Simulation summary

With HSE06, we obtain for Pb8S3Se5 (C2/m) a calculated E_g of 0.86 eV. With RPBE, we obtain for orthorhombic TiIrO4 (Cmmm, #65) (shear strain of +5.4% between the [010] and [100] directions) a calculated E_g of 0.00 eV. Calculations on rhombohedral nitrate of soda (NaNO3) (R3m, #160) with HSE06@PBE yield a calculated E_g of 4.69 eV. Calculations on ScNbZr2F6 (Amm2) (at 3 GPa) with rVV10 yield a calculated E_g of 0.00 eV. Calculations on monoclinic lithium tetrachlorogallate (LiGaCl4) (C2/m, #12) (uniaxially strained by -3% along [010]) with HSE06@PBE yield a calculated E_g of 4.42 eV. Calculations on HfSSe (P3m1) with optB88-vdW yield a calculated E_g of 0.79 eV. Calculations on orthorhombic Sn3MgO4 (Amm2, #38) with optB88-vdW yield a calculated E_g of 1.01 eV. Calculations on rhombohedral ordered AlP0.5As0.5 (R3m, #160) (uniaxially strained by +1.5% along [0001]) with HSE06@PBE yield a calculated E_g of 2.04 eV. Calculations on trigonal ordered Mg0.5Zn0.5S0.75Se0.25 (P3m1, #156) ((0001) biaxial strain, ε_∥ = +1.6%, ε_⊥ = 0) with HSE06 yield a calculated E_g of 2.99 eV. Calculations on B2 titanium monoaluminide (Pm-3m, #221) with SCAN yield a calculated E_g of 0.00 eV. In the lab, TiAl (P4/mmm) shows a band gap of 0 eV (metallic, no gap). Calculations on cubic cesium tribromogermanate with HSE06@PBE yield a calculated E_g of 1.29 eV. With optB88-vdW, we obtain for tetragonal ordered Hf0.5Zr0.5SiO4 (I-4m2, #119) a calculated E_g of 4.65 eV. Calculations on Cu6NBr3 (Fm-3m) with PBEsol yield a calculated E_g of 0.31 eV. With PBE0@PBE, we obtain for PbMgS2 (R3m) (at 1.5 GPa) a calculated E_g of 2.49 eV. With r2SCAN, we obtain for monoclinic HfTaNb4N6 (Pm, #6) (-3.6% strain along [010], no Poisson relaxation) a calculated E_g of 0.00 eV. Calculations on cubic strontium titanium trioxide (Pm-3m, #221) (uniaxially strained by +1% along [111]) with HSE06 yield a calculated E_g of 3.39 eV. In experiments on unstrained SrTiO3 (cubic perovskite, Pm-3m), the band gap is 3.2 eV. Calculations on trigonal Sn4ZrSe9Te (P3m1, #156) with PBE+rVV10L yield a calculated E_g of 0.00 eV. With HSE06@PBE, we obtain for rhombohedral ordered AlIn0.5Ga0.5O3 (R3, #146) (under 4 GPa) a calculated E_g of 5.07 eV. Calculations on tetragonal In2AlN2Sb (I-4m2, #119) with HSE06 yield a calculated E_g of 0.00 eV. Calculations on rhombohedral Zn2HfSnO6 (R3, #146) ((0001) plane strained biaxially by +2%) with HSE06@PBE yield a calculated E_g of 4.34 eV. Calculations on SnCdTe2 (P-6m2) (at 4 GPa) with rev-vdW-DF2 yield a calculated E_g of 0.00 eV. With optB86b-vdW, we obtain for a 2D form of InSbSe3 a calculated E_g of 0.69 eV. Calculations on NbMoS4 (P-6m2) (+4.5% biaxial strain in the (0001) plane) with PBE yield a calculated E_g of 0.00 eV. With LDA, we obtain for tetragonal RbPbI2Br (P4/mmm, #123) a calculated E_g of 1.12 eV.